* PuP [Fm-3m]: r²SCAN formation energy -1.49 eV per atom; vs lab value: formation enthalpy = -318 kJ/mol (298 K)
* Mn(AsF6)2 [R-3]: r2SCAN+U formation energy -2.44 eV per atom
* TlPbF3 [P4/nmm]: r2SCAN+rVV10 formation energy -2.29 eV per atom
* AgMnF₃ [R3m, rhombohedral]: r2SCAN+U formation energy -2.13 eV per atom
* Ca₃Al₆(BO₃)₈ [R32, rhombohedral]: r²SCAN formation energy -2.97 eV per atom
* NbSe₂ICl [P1̄, triclinic]: r2SCAN+rVV10 formation energy -0.92 eV per atom
* La₂SnO₂S₃ [Pnma, orthorhombic]: r²SCAN formation energy -2.37 eV per atom
* Be₁₁C₄N₂ [P4̄m2, tetragonal]: r2SCAN+rVV10 formation energy -0.52 eV per atom
* Cs₂KCd₃As₃ [P6₃/mcm, hexagonal]: r2SCAN+rVV10 formation energy -0.51 eV per atom
* ThNi₂B₂ [C2/c, monoclinic], no spin: r²SCAN formation energy -0.52 eV per atom
* Na6Ni3Sn7O20 [Pm]: r2SCAN+U formation energy -1.77 eV per atom
* NaMnTiI₇ [R3, rhombohedral]: PBE formation energy -0.71 eV per atom
* Lu₂PbTe [R3̄m, rhombohedral], no spin: r²SCAN formation energy -0.99 eV per atom
* HfTiO₂ [P6̄, hexagonal]: r²SCAN formation energy -2.76 eV per atom
* Zr5PdSb3 [P63/mcm]: r²SCAN formation energy -0.83 eV per atom
* triuranium silicide [Fm3̄m, cubic]: PBE formation energy -0.04 eV per atom; vs lab value: U3Si (I4/mcm): formation enthalpy = -22 kcal/mol (298 K)
* KCdMn₂O₈ [R3̄, rhombohedral]: r²SCAN formation energy -1.43 eV per atom
* Fr₂AuBr₅ [P4/mmm, tetragonal]: r²SCAN formation energy -1.12 eV per atom
* Al₃Cr₃P₂Te₆ [R3̄m, rhombohedral]: r²SCAN formation energy -0.41 eV per atom
* Zr₂CuHg [Fm3̄m, cubic]: r²SCAN formation energy -0.10 eV per atom
* TlAgTe [Pnma, orthorhombic]: HSE06 formation energy -0.29 eV per atom; vs lab value: formation enthalpy = -62.8 kJ/mol (298 K, EMF)
* Mg₂NiH₆ [I4/mmm, tetragonal]: r²SCAN formation energy -0.16 eV per atom
* D023 titanium trialuminide [I4/mmm, tetragonal]: r²SCAN formation energy -0.44 eV per atom; vs lab value: TiAl3 (DO22, I4/mmm): formation enthalpy = -146.4 kJ/mol (298 K)
* LiClO₄·H₂O [P1, triclinic]: r2SCAN+rVV10 formation energy -0.81 eV per atom; vs lab value: LiClO4(H2O)1 (phase not stated): formation enthalpy = -166.6 kcal/mol (298 K)
* Sr₂CrOsO₅ [I4mm, tetragonal]: r²SCAN formation energy -2.18 eV per atom
* Mn₃Al₂Si₄ [C2, monoclinic]: r²SCAN formation energy -0.22 eV per atom
* LaOSe [I4/mmm, tetragonal]: PBE formation energy -2.56 eV per atom
* LaAu2Ge [Cmcm]: PBE formation energy -0.68 eV per atom
* BaCdH₄ [I4₁/a, tetragonal]: r²SCAN formation energy -0.31 eV per atom
* BeMn(OH)₄ [P2₁, monoclinic]: PBE formation energy -1.41 eV per atom
* Ni₂Al₂O₅ [Pmma, orthorhombic]: r2SCAN+U formation energy -2.41 eV per atom
* Sb₄Se₃SI₄ [Pm, monoclinic]: optB86b-vdW formation energy -0.33 eV per atom